| Compound | Space group | System | Method | Remark | Result | experiment |
|---|---|---|---|---|---|---|
| BiVO₄ | #60 | neutral Bi antisite on the vanadium site, 48-atom supercell | GGA-PBE | - | avg. 1NN radial relaxation around the defect (+ outward, − inward) 0.270 Å; maximum displacement of a host atom from its unrelaxed position 0.344 Å | - |
| wurtzite AlN | P63mc | (10-10) surface, 8.1 Å film | GGA-PBE | - | electron affinity (EA) 3.09 eV | AlN (wurtzite, P63mc): electron affinity = 1.9 eV (298 K) |
| MnWO4 | P2/c | (001) surface, 7.5 Å film | GGA-PBEsol | - | VBM depth below vacuum 5.26 eV | - |
| CdZnTe2 | I-42d | (110) surface, 11.1 Å film | GGA-PBEsol | - | VBM depth below vacuum 5.21 eV | - |
| AlSb | F-43m | (110) surface, 19.6 Å film | WC | doubtful: it includes the strain energy of another functional's geometry | specific surface energy 0.64 J/m2 | - |
| ilmenite-type MnNiO₃ | #148 | neutral Mn vacancy, 40-atom supercell | r2SCAN+rVV10 | - | net magnetic moment of the simulation cell (spin only) 7 μ_B; largest single-site spin moment (m_max) 2.714 μ_B | - |
| orthorhombic GeSe | - | atomically thin sheet, 4-layer-thick film | r²SCAN | - | electron affinity (EA) 3.68 eV | GeSe (Pnma): electron affinity = 4.27 eV (ionisation energy less the band gap) |
| PtPdSe₂S₂ (010) surface | #14 | thickness t = 5.6 Å | LDA | - | specific surface energy 0.97 J/m2 | - |
| CoNi₄ (001) surface | #12 | thickness t = 10.5 Å | GGA-PBEsol | - | work function φ 4.70 eV | - |
| In₂GaAlP₃As | #8 | - | GGA-PBE | - | a-axis length 7.075 Å; unit cell dimension b 4.086 Å; c-axis lattice parameter 13.63 Å; density 4.228 g/cm^3; nearest-neighbor distance averaged over all atoms 2.465 Å; average bond length from Ga to its 4 closest atoms 2.447 Å | - |
| CsTl₃Pb₄Br₁₂ | #6 | - | GGA-PBE | doubtful | hole eff. mass (directional harmonic avg.) 1.909 m0 | - |
| CoNi₂Al₃ (010) surface | #65 | thickness t = 12.3 Å | GGA-PBE | - | specific surface energy 1.59 J/m2 | - |
| ScAlGa₂S₆ | #146 | - | GGA-PBE | - | theoretical band gap 1.39 eV | - |
| Ti₂CN | #166 | substitutional Se impurity at the N site, doped with 25% selenium | r²SCAN | - | near-Fermi-level density of states (DOS, window half-width ≈ 0.4 eV) 0.351 states/eV per atom | - |
| skippenite (Bi2Se2Te) | R-3m | I substituting for Te, 1 in 7 | PBE+D3(BJ) | - | theoretical max. energy gap near EF 0.532 eV; theoretical energy separation between the highest filled and lowest empty states 0.000 eV | undoped Bi2Se2Te (alloy, R-3m): band gap = 0.25 eV (ARPES at 10-80 K) |
| CsI3 | Pnma | (010) surface, 13.6 Å film | PBE0@PBE | - | theoretical band gap 3.41 eV | bulk CsI3 (Pnma): band gap = 1.79 eV (single crystal) |